At the hybrid DFT (HSE06) level, La2PdSi3 (Pmm2) (+1% biaxial strain in the (001) plane) shows a density of states within about 0.2 eV of the Fermi level of 0.269 states/eV per atom, an energy relative to the unstrained cell of 2.123 meV/atom and a mean in-plane stress, positive in tension of 1.613 GPa.

At the DFT (r2SCAN) level, Mo2HfTaP4 (Amm2, No. 38) shows a density of states within about 0.2 eV of the Fermi level of 0.289 states/eV per atom.

At the DFT-PBEsol level, ZnLaSi (P-6m2, No. 187) (under biaxial strain of +3% in the (0001) plane, other dimensions fixed) shows a density of states within about 0.2 eV of the Fermi level of 0.810 states/eV per atom, a mean Fermi velocity of 2.974 10⁵ m/s, an energy relative to the unstrained cell of 25.06 meV/atom and a mean in-plane stress, positive in tension of 5.822 GPa.

At the TM level, CuMoTi (P4/nmm, No. 129) shows a density of states within about 0.2 eV of the Fermi level of 0.512 states/eV per atom.

According to r2SCAN+D3(BJ)-ATM+SOC, Sn2VS3Se3 (R3, No. 146) (under biaxial strain of +2.4% in the (0001) plane, other dimensions fixed) has a density of states within about 0.2 eV of the Fermi level of 0.286 states/eV per atom, an energy relative to the unstrained cell of 12.33 meV/atom and a mean in-plane stress, positive in tension of 3.352 GPa.

According to OFR2, HfNbMo3 (R3m) has a density of states within about 0.2 eV of the Fermi level of 0.664 states/eV per atom.

According to DFT (r2SCAN), TaHfV2N4 (Pmm2) (on the lattice of TaNbV2N4) has a density of states within about 0.2 eV of the Fermi level of 0.510 states/eV per atom.

At the vdW-DF-cx level, Cu3AsTe4 (I-42m, No. 121) shows a density of states within about 0.2 eV of the Fermi level of 0.393 states/eV per atom.

According to hybrid DFT (HSE06), La2CoCuC (P4/mmm) has a density of states within about 0.2 eV of the Fermi level of 0.361 states/eV per atom.

According to DFT-PBEsol, Y2Pt3Zn (R-3m) has a density of states within about 0.2 eV of the Fermi level of 0.473 states/eV per atom, a shear modulus (Hill average) of 65.20 GPa, a Young's modulus (Hill average) of 171.6 GPa, an elastic constant C11 of 282.7 GPa, an elastic constant C12 of 88.09 GPa and an elastic constant C13 of 97.21 GPa.

According to hybrid DFT (HSE06), CuRhMg4 (P4/mmm, No. 123) has a density of states within about 0.2 eV of the Fermi level of 0.248 states/eV per atom.

According to HSE06+D3(BJ), VSe2 (P63mc) has a density of states within about 0.2 eV of the Fermi level of 0.212 states/eV per atom, a spin polarisation near the Fermi level of 79.75 % and a largest spin moment on one atom of 1.281 μB.

At the SCAN level, hexagonal TaB2 (+2.4% equibiaxial strain in (10-10)) shows a density of states within about 0.2 eV of the Fermi level of 0.346 states/eV per atom, a mean Fermi velocity of 8.679 10⁵ m/s, an energy relative to the unstrained cell of 20.14 meV/atom and a mean in-plane stress, positive in tension of 14.42 GPa.

According to MS-PBEl, Al5CuAg4 (P-6m2, No. 187) has a density of states within about 0.2 eV of the Fermi level of 0.239 states/eV per atom.

According to DFT (LDA), CoRhFeSi (F-43m, No. 216) (ε_[001] = -1%, uniaxial) has a density of states within about 0.2 eV of the Fermi level of 1.512 states/eV per atom, a mean Fermi velocity of 1.880 10⁵ m/s, a spin polarisation near the Fermi level of -68.87 % and a largest spin moment on one atom of 2.729 μB.

According to LDA (VWN), alpha-Co (P63/mmc, No. 194) has a density of states within about 0.2 eV of the Fermi level of 0.885 states/eV per atom, a spin polarisation near the Fermi level of -57.44 % and a largest spin moment on one atom of 1.593 μB. Experiment gives it an ordered moment of 1.71 μB (powder, for Co).